Within r2SCAN+D3(BJ)-ATM+SOC, PtCu2 in #164 is found to have a mean atomic volume of 12.9 Å3/atom.
La2Ir2Au in P2/m was studied in MACE-MPA-0 (machine-learned potential), where its mean atomic volume equals 23.9 Å3/atom.
Within HSE06 hybrid DFT, Cu2CdSiTe3S in Pc is found to have a mean atomic volume of 25.8 Å3/atom.
Pt3PdSe8 in #166 was studied in r2SCAN+D3(BJ), where its mean atomic volume equals 22.4 Å3/atom.
Co3IrAl4 in #47 was studied in DFT (PBEsol), where its mean atomic volume equals 11.9 Å3/atom.
Experimentally, Bi2Se3 (R-3m) has a volume of 28.38 Å³/atom (diffraction). Within rev-vdW-DF2, Bi2Se3 in #12 is found to have a mean atomic volume of 29.0 Å3/atom.
Within HSE06+D3, ScSb5Se6Te3 in #8 is found to have a mean atomic volume of 28.3 Å3/atom.
Within MACE-MPA-0 (machine-learned potential), Mg2Ni4C in #141 is found to have a mean atomic volume of 11.9 Å3/atom.